Calculated properties

Mg3InC in Pm-3m / r2SCAN / bulk modulus 67 GPa
TaVW2 in P4/mmm / PBEsol / bulk modulus 261 GPa
rock-salt SnTe in Fm-3m, at 6 GPa / PBEsol / bulk modulus 73 GPa [lab value: SnTe (Fm-3m) at ambient pressure: bulk modulus = 37.8 GPa (isotropic average of measured elastic constants)]
zincblende beryllium selenide / PBEsol / bulk modulus 80 GPa [lab value: bulk modulus = 92.2 GPa]
B2NP in I-42d, +1.5% biaxial strain in the (110) plane / PBEsol / bulk modulus 219 GPa
rock-salt PbSe in Fm-3m / LDA / bulk modulus 59 GPa [lab value: bulk modulus = 54 GPa (cubic, from elastic constants)]
TaAl2B6 in R-3m / PBEsol / bulk modulus 229 GPa
VZrC2 in P-6m2 / PET-OMat-S (machine-learned potential) / bulk modulus 190 GPa
IrPtAg2 in P4/mmm / PBEsol / bulk modulus 204 GPa
rocksalt sodium fluoride in Fm-3m / PBEsol / bulk modulus 50 GPa [lab value: bulk modulus = 46.5 GPa (ultrasonic)]
ordered Cs0.25Rb0.75H in Pm-3m / PBEsol / bulk modulus 12 GPa
Mg2Ni3B in R-3m / SevenNet-0 (machine-learned potential) / bulk modulus 144 GPa
ZrIn3N4 in Pm-3m / PET-OMAD-S (machine-learned potential) / bulk modulus 174 GPa
hcp Li in P63/mmc / PBEsol / bulk modulus 14 GPa [lab value: Li (Im-3m): bulk modulus = 12.1 GPa]
lanthanum(III) bromide (LaBr3) in P63/m, fixed LaCl3 cell / PBEsol / bulk modulus 66 GPa
rocksalt calcium sulphide in Fm-3m / PBEsol / bulk modulus 62 GPa [lab value: bulk modulus = 64 GPa (high-pressure equation of state)]
antifluorite magnesium germanide in Fm-3m, at 3 gigapascals / PBE / bulk modulus 63 GPa [lab value: Mg2Ge (Fm-3m) at ambient pressure: bulk modulus = 54.6 GPa (single crystal, from measured single-crystal elastic constants)]